Computed values

Within GGA-PBEsol, Mn substituting for Cr in TaNb2CrN2 in P4/nmm (1 in 8) is found to have a DOS near E_F (about ±0.4 eV) of 0.556 states/eV per atom.
Within r²SCAN+SOC, a (110)-oriented surface of AgInSn2 in P4/mmm (7.0 Å thick film) is found to have a DOS near E_F (about ±0.2 eV) of 0.353 states/eV per atom.
TaTiVSnS8 in P2/m was studied in rev-vdW-DF2, where its V/N equals 20 Å^3/atom.
A (001)-oriented surface of cubic CaZrF6 (8.5 Å thick film) was studied in r²SCAN, where its ionisation energy equals 10.2 eV.
A Hg-on-Cu substitution (Hg_Cu) (site 2 of 3) in Ag3Cu3P2S8 in P1 (1-in-6 replacement) was studied in SCAN+rVV10, where its theoretical largest E_g near the Fermi energy equals 0.529 eV and its theoretical HOMO-LUMO energy gap ΔE_HL equals 0.000 eV. In experiments on undoped Ag1.5Cu1.5PS4 (alloy, Pmn21), the band gap is 2.37 eV (diffuse reflectance).
Within GGA-PBEsol, a (10-10)-oriented surface of ScCu3Ga2 in P63/mmc (3.6 Å thick film) is found to have a surface energy σ of 1.6 J/m².
Within HSE06, a (110)-oriented surface of GaNbO4 in I41md (9.3 Å thick film) is found to have an average nearest-neighbor distance ⟨d_NN⟩ of 1.872 Å, a film thickness (nucleus to nucleus) of 8.972 Å and a closest atom–atom distance of 1.812 Å.
Within PBE0, WMo3Se6Te2 in Pm is found to have a theoretical largest E_g near the Fermi energy of 1.581 eV and a theoretical HOMO-LUMO energy gap ΔE_HL of 1.581 eV.
Within LDA, Fe14AlSi in P4/mmm is found to have a DOS near E_F (about ±0.4 eV) of 1.126 states/eV per atom, an electron spin polarization in an energy window around E_F of 7.74 % and a maximum site-projected spin moment of 2.335 μB.
A sheet of Sn2PtSe6 in C2/m (1-layer slab) was studied in r²SCAN+rVV10, where its E_vac − E_CBM equals 4.7 eV.
Within HSE06, a (110)-oriented surface of FeCo2 in C2/m (3.4 Å thick film) is found to have a net spin moment of 2.3 μ_B/atom.
Within r²SCAN, In5GaN6 in Cm is found to have an a-axis lattice constant of 12.81 Å, a unit-cell edge length b of 3.481 Å, a unit cell dimension c of 8.260 Å and a lattice parameter β (conventional cell) of 104.8 deg.
Hf2Si in I4/mcm was studied in HSE06, where its DOS near E_F (about ±0.4 eV) equals 0.299 states/eV per atom.
Within r²SCAN, a Mo-on-Hf substitution (Mo_Hf) in CaHfCu4Al2 in P-6m2 (1-in-4 replacement) is found to have an energy of substitution of 1.8 eV.
Within r²SCAN+SOC, a (10-10)-oriented surface of Zr3Ti3SiAs2 in P-62m (17.9 Å thick film) (remark: doubtful: it includes the strain energy of another functional's geometry) is found to have a surface energy σ of 2.0 J/m².
Within r²SCAN, a (010)-oriented surface of Mg2Cu in Fddd (6.7 Å thick film) is found to have a WF of 3.8 eV.
Within rVV10, an In-on-Ir substitution (In_Ir) in IrCo2Al3 in P4/mmm (1-in-4 replacement) is found to have a DOS near E_F (about ±0.4 eV) of 0.429 states/eV per atom, an electron spin polarization in an energy window around E_F of 17.28 % and a maximum site-projected spin moment of 0.511 μB.
A (001)-oriented surface of ZrCuGe in Pnma (7.3 Å thick film) was studied in HSE06 (remark: doubtful: it includes the strain energy of another functional's geometry), where its surface energy σ equals 2.2 J/m².
Within rVV10, Y2OBr2 in C2/m is found to have a V/N of 26 Å^3/atom.
WMn2Ga in P4/mmm was studied in r²SCAN (remark: doubtful), where its ΔE_f equals 0.0 eV per atom.
Within PBEsol+D3(BJ), a Zn-on-Cu substitution (Zn_Cu) in MgCu2SnSe4 in Pmn21 (1-in-8 replacement) (remark: doubtful: it includes the strain energy of another functional's geometry) is found to have an energy of substitution of -0.4 eV.
A (100)-oriented surface of FeCo5Ni12 in Cmmm (10.4 Å thick film) was studied in GGA-PBEsol, where its theoretical electronic band gap equals 0.0 eV.
A neutral Mg self-interstitial (Mg_i) in Mg3Y3RhPd2 in P31m (27-site supercell, all Δμ = 0 relative to the elemental phases) was studied in r²SCAN+rVV10, where its E_f equals 2.8 eV.
A (001)-oriented surface of VSiO3 in C2/c (7.4 Å thick film) was studied in MACE-MPA-0 (machine-learned potential) (remark: not the ground state), where its surface energy σ equals 1.2 J/m².